Calculated properties

compound & symmetry & system & theory & remark & result & observed \\
\hline
Ti$_{4}$CN$_{3}$ & Pm$\bar{3}$m, No. 221 & - & r2SCAN & - & lowest principal value of ρ$_{e}$-ph at room temperature from r2SCAN with any correction for spin-orbit interaction 17.27 micro-ohm cm & - \\
Mg$_{17}$HgSi$_{9}$ (magnesium mercury silicide) & R3, No. 146 & temperature: 300, bands: hse06, carriers: holes, doping: 19 & strained cells' stresses (r²SCAN) & - & longitudinal elastic constant c$_{l}$ (input to AMSET) 124 GPa & - \\
Sc3C4 & I4/m & (110) surface & PBEsol & - & work function 3.1 eV & - \\
VNb$_{2}$AlLi$_{2}$O$_{10}$ & I4/m, No. 87 & - & r2SCAN & - & mass density 3.87 g/cc; energy above the lowest-energy combination of other phases 116 meV per atom; cohesive energy of the solid 6.01 eV atom⁻¹ & - \\
LuCu$_{6}$Ta$_{7}$O$_{22}$ (lutetium copper tantalum oxide) & C2, No. 5 & - & r²SCAN+U & - & modulus of elasticity in shear 58 GPa; Young's modulus 157 GPa & - \\
CdSc$_{2}$O$_{4}$ (cadmium scandium oxide) & Pnma, No. 62 & - & r2SCAN & - & calculated Kane parameter E$_{p}$ for the transition across the lowest direct bandgap 0.00 eV & - \\
LuCu6Sc2In3O12 & P-31m & temperature: 300, grain: 50 & Boltzmann equation in PET-MAD, on a structure that the potential relaxed and DFT didn't & - & proportion of heat-carrying phonon scattering due to 4-phonon interactions at room temperature (Peierls-Boltzmann equation, machine-learning force field) 14.8 %; κ-weighted median phonon MFP (MLIP, BTE, 300 K) 113.2 nm; a-axis lattice thermal conductivity at room temperature (BTE, machine-learned potential) 10.77 W m-1 K-1; lattice thermal conductivity along the b axis at room temperature from the Boltzmann transport equation with a machine-learning potential 10.77 W m-1 K-1; c-axis κ$_{lat}$ at room temperature from Boltzmann transport with a machine-learned force field 9.35 W m-1 K-1; average lattice thermal conductivity at room temperature for a grain size of 50 nm (BTE, machine-learning potential) 4.48 W m-1 K-1 & - \\
ScW2C3 & P63/mmc & (10-13) surface & PBEsol & - & γ$_{surf}$ 3.1 J m-2 & - \\
ZnGa$_{2}$SnAs$_{4}$ (zinc gallium tin arsenide) & I$\bar{4}$, No. 82 & - & HSE06 & - & formation energy per atom -0.3 eV atom⁻¹ & - \\
NaCuIn$_{2}$Te$_{4}$ (sodium copper indium telluride) & I$\bar{4}$, No. 82 & - & r2SCAN & - & magnetic moment per atom 0.0 Bohr magnetons per atom & - \\
In-Pb-Bi compound InPb$_{2}$Bi & P4/mmm, No. 123 & (221) face & r²SCAN+rVV10 & - & γ$_{surf}$ 0.5 J m-2 & - \\
GaAl$_{2}$N$_{3}$ (gallium aluminum nitride) & I$\bar{4}$m2, No. 119 & - & HSE06 & - & atomic volume 11 Å³ per atom & - \\
LuB$_{3}$O$_{6}$ & Ibam, No. 72 & - & HSE06 & - & calculated minimum vertical gap between the valence and conduction bands 7.22 eV & - \\
Pb5Bi2Te8 & C2/m & - & r²SCAN+rVV10 & - & atomic volume 35 Å³ per atom & - \\
columbite Nb$_{2}$NiO$_{6}$ & - & - & r²SCAN+U & - & mass density 5.61 g/cc; energy above the lowest-energy combination of other phases -41 meV per atom & - \\
Sr$_{5}$Nb$_{4}$O$_{15}$ (strontium niobium oxide) & P321, No. 150 & - & r2SCAN & - & magnetic moment per atom 0.0 Bohr magnetons per atom & - \\
Y$_{2}$AgInTe$_{4}$ (yttrium silver indium telluride) & R3m, No. 160 & - & r²SCAN+rVV10 & - & modulus of elasticity in shear 15 GPa; Young's modulus 39 GPa & - \\
Hf$_{4}$Rb$_{4}$Ge$_{3}$O$_{16}$ & P$\bar{4}$, No. 81 & - & r²SCANh, of the electrons alone, at long wavelengths & - & birefringence Δn 0.012; real part of the refractive index 1.560 & - \\
Nd$_{2}$PdSi$_{3}$ (neodymium palladium silicide) & P6/mmm, No. 191 & - & r2SCAN & 4f levels left out & calculated E$_{g}$ 0.0 eV & - \\
Ba3Ta2Nb4Si4O26 & Cm & - & r2SCAN & - & atomic volume 14 Å³ per atom & - \\
LiGaTiO$_{4}$ (lithium gallium titanium oxide) & Imma, No. 74 & - & r²SCANh, of the electrons alone, at long wavelengths & - & birefringence Δn 0.196; real part of the refractive index 2.072 & - \\
Sr$_{8}$Ga$_{2}$O (strontium gallium oxide) & C2/m, No. 12 & - & r²SCAN+rVV10 & - & mass density 3.32 g/cc; energy above the lowest-energy combination of other phases 95 meV per atom; cohesive energy of the solid 2.87 eV atom⁻¹; N(E$_{F}$) 0.49 per eV per atom & - \\
ZnCa$_{2}$Sb$_{2}$O$_{8}$ & C2/m, No. 12 & - & r²SCAN+rVV10 & - & mass density 5.00 g/cc; energy above the lowest-energy combination of other phases 70 meV per atom; cohesive energy of the solid 4.89 eV atom⁻¹ & - \\
TiNbO$_{2}$ (titanium niobium oxide) & R$\bar{3}$m, No. 166 & - & r2SCAN & - & mass density 6.08 g/cc; energy above the lowest-energy combination of other phases 54 meV per atom; cohesive energy of the solid 6.68 eV atom⁻¹; N(E$_{F}$) 0.43 per eV per atom & - \\
zinc-blende BeS & F-43m & temperature: 300, grain: 20 & Boltzmann equation in PET-MAD, on a structure that the potential relaxed and DFT didn't & - & directionally averaged lattice contribution to the thermal conductivity at room temperature (MLFF + BTE) 162.87 W m-1 K-1; κ$_{ph}$ at room temperature along the most thermally conductive direction, from the BTE using a machine learning potential (MLP) 162.87 W m-1 K-1; min. principal κ$_{L}$ (300 K, BTE, MLIP) 162.87 W m-1 K-1; ratio of largest to smallest principal lattice thermal conductivity at room temperature from the phonon Boltzmann equation with a machine-learnt potential 1.00; average lattice thermal conductivity without isotope scattering at room temperature from the Boltzmann transport equation with a machine-learned interatomic potential 176.90 W m-1 K-1; MLIP-BTE average phonon linewidth normalized by frequency at room temperature 0.32 % & - \\
CaTa$_{2}$O$_{6}$ (calcium tantalum oxide) & P$\bar{3}$, No. 147 & - & PBE0 & - & atomic volume 13 Å³ per atom & CaTa2O6 (Pnma): volume 12.41 Å³/atom (diffraction) \\
TlSbO$_{2}$ & C2/c, No. 15 & - & HSE06 & - & calculated minimum vertical gap between the valence and conduction bands 2.91 eV & - \\
Se5S & P2/c & - & HSE06 & - & calculated E$_{g}$ 1.9 eV & - \\
Zn$_{4}$Si$_{10}$O$_{23}$F$_{2}$ & P1, No. 1 & - & r2SCAN & - & atomic volume 14 Å³ per atom & - \\
MgThV$_{2}$O$_{8}$ (magnesium thorium vanadium oxide) & P2$_{1}$, No. 4 & - & r²SCAN+U & - & modulus of elasticity in shear 38 GPa; Young's modulus 99 GPa & - \\
NaAgI$_{2}$ (sodium silver iodide) & P4/mmm, No. 123 & element: Ag & r²SCAN+rVV10, harmonic & - & lowest Γ-point optical phonon frequency (r2SCAN, negative if imaginary) 27 cm^-1; highest optical phonon frequency at the Gamma point calculated with r2SCAN without LO/TO splitting 164 cm^-1; lowest cell-doubling phonon frequency (r2SCAN, negative if imaginary) -22 cm^-1; most negative vibrational frequency with the r2SCAN meta-GGA (0 if all frequencies are real) -22 cm^-1; max. phonon freq. (r2SCAN) 181 cm^-1 & - \\
Rb2Si4O9 & P-1 & temperature: 300 & Boltzmann equation in PET-MAD, on a structure that the potential relaxed and DFT didn't & - & directionally averaged lattice contribution to the thermal conductivity at room temperature (MLFF + BTE) 1.14 W m-1 K-1; κ$_{ph}$ at room temperature along the most thermally conductive direction, from the BTE using a machine learning potential (MLP) 1.50 W m-1 K-1; min. principal κ$_{L}$ (300 K, BTE, MLIP) 0.46 W m-1 K-1; ratio of largest to smallest principal lattice thermal conductivity at room temperature from the phonon Boltzmann equation with a machine-learnt potential 3.23; average lattice thermal conductivity without isotope scattering at room temperature from the Boltzmann transport equation with a machine-learned interatomic potential 1.14 W m-1 K-1; MLIP-BTE average phonon linewidth normalized by frequency at room temperature 3.82 % & - \\